Benchmark for C7H6BFO2 (P-1)

Volume
- calculated, r2SCAN+rVV10: 9.33 Å³/atom
- expt.: 10.27 Å³/atom (298 K, diffraction)
- expt.: 9.85 Å³/atom (100 K, diffraction)